First-principles data

formula  symmetry  system  functional  lattice constant a [Å]  lattice constant c [Å]  density [g/cm³]  mean distance to the nearest neighbour [Å]  shortest distance from Tl to its first shell of neighbours [Å]  longest distance from Tl to its first shell of neighbours [Å]  observed
trigonal Tl<sub>2</sub>As<sub>2</sub>SnS<sub>6</sub>  P-3  uniaxial strain ∥ [0001]: +1%  PBE  6.759  7.569  4.823  2.479  3.211  3.630  unstrained Tl2As2SnS6 (P-3): a = 6.706 Å (single crystal, 293 K, single-crystal X-ray diffraction); unstrained Tl2As2SnS6 (erniggliite, P-3): density 5.24 g/cm³ (X-ray density)